First-principles data

According to HSE06@PBE, a neutral O vacancy (site 3 of 6) in HfZr3O8 (Amm2) (24-atom cell) has a calculated widest gap near the Fermi level of 3.689 eV and a calculated gap between filled and empty levels of 2.022 eV.
At the HSE03 level, beta-InSe (P63/mmc) (under -4.5% of biaxial strain in the (0001) plane) shows a calculated widest gap near the Fermi level of 1.796 eV and a calculated gap between filled and empty levels of 1.796 eV. In experiments on unstrained InSe (P63/mmc), the band gap is 1.27 eV (300 K, optical absorption).
At the DFT-PBEsol level, a neutral Ga-on-P antisite (site 2 of 6) in AlGa4InP6 (P1) (24-atom simulation cell) shows a calculated widest gap near the Fermi level of 0.367 eV and a calculated gap between filled and empty levels of 0.000 eV.
At the PBE+D3(BJ) level, a neutral Al self-interstitial in AlAs2In2P (Cm) (30-atom simulation cell) shows a calculated widest gap near the Fermi level of 0.288 eV and a calculated gap between filled and empty levels of 0.000 eV.
According to DFT-HSE06, Al5P3Sb2 (R3m) has a calculated widest gap near the Fermi level of 1.065 eV and a calculated gap between filled and empty levels of 1.065 eV.
At the PBE+D3(BJ) level, an In atom occupying a Sn lattice site (site 1 of 2) in GeN4SiSn (Pm) (site fraction 1/4) shows a calculated widest gap near the Fermi level of 1.639 eV and a calculated gap between filled and empty levels of 0.000 eV.
According to DFT-PBE, As substituting for S in a sheet of GaS (1 in 18) has a calculated widest gap near the Fermi level of 1.867 eV and a calculated gap between filled and empty levels of 0.171 eV.
At the PBE+D3 level, the neutral Li interstitial in CuPt-ordered AlInP2 (28-atom simulation cell) shows a calculated widest gap near the Fermi level of 1.427 eV and a calculated gap between filled and empty levels of 0.000 eV. In experiments on Al0.5In0.5P (alloy, F-43m), the smallest direct gap is 2.69 eV (film, 5 K).
According to DFT-PBEsol, Se substituting for As in In2Al2P3As (Pm) (1 in 4) has a calculated widest gap near the Fermi level of 1.050 eV and a calculated gap between filled and empty levels of 0.000 eV.
According to DFT-r2SCAN, a neutral I vacancy defect (4-fold site) in CsCu2I3 (Cmcm) (24-atom simulation cell) has a calculated widest gap near the Fermi level of 1.900 eV and a calculated gap between filled and empty levels of 0.214 eV.
At the revPBE+D3(BJ) level, In2Ga4Se3S3 (Cm) shows a calculated widest gap near the Fermi level of 1.071 eV and a calculated gap between filled and empty levels of 1.071 eV.
At the HSE06@PBE level, delafossite AgAlO2 (R-3m) shows a calculated widest gap near the Fermi level of 2.737 eV and a calculated gap between filled and empty levels of 2.737 eV. In experiments on it, the band gap is 3.2 eV (3-layer polytype, powder, diffuse reflectance).
At the DFT-HSE06 level, CdPbTe2 (R3m) shows a calculated widest gap near the Fermi level of 1.007 eV and a calculated gap between filled and empty levels of 1.007 eV.
At the HSE06@PBE level, Ga3AlO6 (R3) shows a calculated widest gap near the Fermi level of 5.075 eV and a calculated gap between filled and empty levels of 5.075 eV. Experiment gives Al0.5Ga1.5O3 (alloy, monoclinic beta, C2/m) a band gap of 5.15 eV (film, XPS energy loss onset).
According to DFT-PBEsol, AgAuF4 (Fmmm) has a calculated widest gap near the Fermi level of 0.848 eV and a calculated gap between filled and empty levels of 0.848 eV.
At the HSEsol level, a 2D slab of Cl2HfN2Zr shows a calculated widest gap near the Fermi level of 3.139 eV and a calculated gap between filled and empty levels of 3.139 eV.
At the B3LYP level, a Zn atom occupying a Li lattice site in Li2Se (Immm) (6.25% Zn doping, +0.5% biaxial strain in the (110) plane) (remark: doubtful: the moment doesn't fit the electron count, so bands are partly filled on this k-mesh) shows a calculated widest gap near the Fermi level of 2.521 eV, a calculated gap between filled and empty levels of 0.000 eV, a net spin moment of the cell of 0.750 μB and a largest spin moment on one atom of 0.142 μB.
At the HSEsol level, a Ti atom occupying a Ga lattice site in AlGa2N3 (Immm) (site fraction 1/10) shows a calculated widest gap near the Fermi level of 1.581 eV, a calculated gap between filled and empty levels of 1.089 eV, a net spin moment of the cell of 1 μB and a largest spin moment on one atom of 0.866 μB. Experimentally, AlGa2N3 (alloy, P63mc) has a band gap of 4.09 eV (film, photoluminescence peak).
At the r²SCAN+rVV10 level, a W atom occupying a Mo lattice site (next to 2 S and 4 Se) in Mo2S3Se (Imm2) (site fraction 1/8) shows a calculated widest gap near the Fermi level of 0.821 eV and a calculated gap between filled and empty levels of 0.821 eV. Experimentally, Mo2S3Se (alloy, P63/mmc) has an optical gap of 1.79 eV (1 layer, photoluminescence).
At the HSE06@PBE level, a neutral Sn-on-Ca antisite in ilmenite-type CaO3Sn (30-atom simulation cell) shows a calculated widest gap near the Fermi level of 2.290 eV and a calculated gap between filled and empty levels of 2.290 eV. In experiments on undoped CaO3Sn (R-3), the band gap is 4.4 eV (powder, optical absorption).
At the B3LYP level, S2Se3TeZn6 (P3m1) shows a calculated widest gap near the Fermi level of 1.638 eV and a calculated gap between filled and empty levels of 1.638 eV.
At the HSE06@PBE level, Sr substituting for Rb in RbO3Cl (R3m) (25% Sr) shows a calculated widest gap near the Fermi level of 5.073 eV, a calculated gap between filled and empty levels of 0.581 eV, a net spin moment of the cell of 1 μB and a largest spin moment on one atom of 0.079 μB.
At the HSEsol level, a Ge atom occupying a Ga lattice site in a sheet of GaInTe2 (Ge doping level: 11.1%) shows a calculated widest gap near the Fermi level of 0.753 eV, a net spin moment of the cell of 1 μB and a largest spin moment on one atom of 0.149 μB.
According to PBE0@PBE, a neutral Al-on-In antisite (site 1 of 2) in AlGaIn2O6 (R3) (40-atom simulation cell) has a calculated widest gap near the Fermi level of 4.498 eV and a calculated gap between filled and empty levels of 4.498 eV.